| compound | symmetry | system | theory | remark | average volume per atom [Å^3/atom] | experiment |
|---|---|---|---|---|---|---|
| Rh2Zr2ZnMg | #74 | - | HSE | - | 17.1 | - |
| SrPdTe | F-43m | - | HSE | - | 27.2 | - |
| inverse perovskite PbSr3O | - | - | AM05 | - | 27.2 | volume 27.32 Å³/atom (diffraction) |
| Ga2AuZr | #123 | - | HSE | - | 17.5 | - |
| GaHg2CuS4 | #121 | - | r2SCAN+D3(BJ)+SOC | - | 21.6 | - |
| Ga3In2As3Sb2 | #160 | - | PBEsol+D3(BJ) | - | 26.4 | - |
| Al3PAs2 | Imm2 | - | GGA-PBEsol | - | 22.1 | - |
| HfV4Mo3 | P4/mmm | - | PET-OMat-S (machine-learned potential) | - | 15.2 | - |
| CaScAu2Ga2 | P-3m1 | at 2 GPa | vdW-DF3-opt1 | - | 19.1 | - |
| Fe2Ba3S6 | #139 | - | PET-OMat-S (machine-learned potential) | not the ground state | 25.5 | - |
| CsIO3 | R3m | - | GGA-PBEsol | - | 19.5 | volume 20.37 Å³/atom (296 K, diffraction) |
| SnSiGe2 | C2/m | - | GGA-PBEsol | - | 24.7 | - |
| AgCs2As | #63 | - | r²SCAN | - | 37.0 | - |
| SnHfSSe3 | #8 | - | HSE06+D3(BJ) | - | 23.6 | - |
| Ti2Ba3S6 | #139 | - | optPBE-vdW | - | 26.0 | - |
| HfAuGa | F-43m | - | r2SCAN-L | - | 20.2 | - |
| Hf2TiGeC4 | P3m1 | - | GGA-PBEsol | - | 14.0 | - |
| K2PbBi2 | Ibam | - | GGA-PBEsol | - | 42.5 | - |
| Al4NPAs2 | Pm | - | MACE-MPA-0 (machine-learned potential) | - | 18.9 | - |
| Ba2Au | P-3m1 | - | optB86b-vdW | - | 47.4 | - |
| Al4P2AsSb | #160 | - | GGA-PBEsol | - | 23.0 | - |
| ordered Si0.5Ge0.5O2 | #1 | pressure: 6 GPa | GGA-PBEsol | - | 11.3 | - |
| Zn5CdSSe5 | #8 | - | Stillinger-Weber (force field) | - | 23.1 | - |
| SnHgCuNaSSe3 | #1 | - | HISS+SOC | - | 26.2 | - |
| KRbLaYTe4 | P2/m | - | HISS | - | 38.5 | - |
| Nb2Ba2O7 | #12 | uniaxial [010] strain of -3% | GGA-PBEsol | - | 19.8 | - |
| ZnMg4Ag | #65 | - | r²SCAN | - | 19.3 | - |
| LaOsSi3 | I4mm | - | optB88-vdW | - | 18.8 | - |
| HfTiTaPd | P4mm | - | r²SCAN | - | 17.6 | - |
| Al3NPAs | #44 | uniaxial [010] strain of +0.5% | r²SCAN | - | 17.1 | - |
| magnesium acetylide | #136 | under biaxial strain of +0.8% in the (110) plane | GGA-PBEsol | - | 12.8 | - |
| ordered Rb0.5K0.5O | #15 | uniaxial [001] strain of +2.25% | PET-MAD-S 1.6+D3(BJ) (machine-learned potential) | - | 20.1 | - |